Simulation summary

BaMo₂O₄ in Imma, orthorhombic
functional: DFT-r2SCAN
mean atomic volume: 14.4 Å³ per atom

Ag5PdAl9 in R3
functional: PET-OMat-S (machine-learned potential)
mean atomic volume: 17.8 Å³ per atom

BaAl2TiO6 in R-3, R-3 order with 33% unlike pairs
functional: rigid-ion Morse (force field)
mean atomic volume: 13.9 Å³ per atom

PtLi8 in I4/mmm
functional: DFT-PBEsol
mean atomic volume: 17.0 Å³ per atom

Rb5CuBiP in R3m
functional: SevenNet-l3i5 (machine-learned potential)
mean atomic volume: 39.7 Å³ per atom

ordered ZrNbTa₂Si₀.₅Ge₁.₅ in I4mm, tetragonal, +0.8% uniaxial strain parallel to [001]
functional: PET-OMAD-S (machine-learned potential)
mean atomic volume: 17.5 Å³ per atom

BaCu₂O₂ in I4₁/amd, tetragonal, +1% uniaxial strain parallel to [001]
functional: optB88-vdW
mean atomic volume: 16.7 Å³ per atom
lab value: unstrained BaCu2O2 (I41/amd): volume 16.48 Å³/atom (diffraction)

Bi₂Se₂S in R3m, rhombohedral
functional: rev-vdW-DF2
mean atomic volume: 28.0 Å³ per atom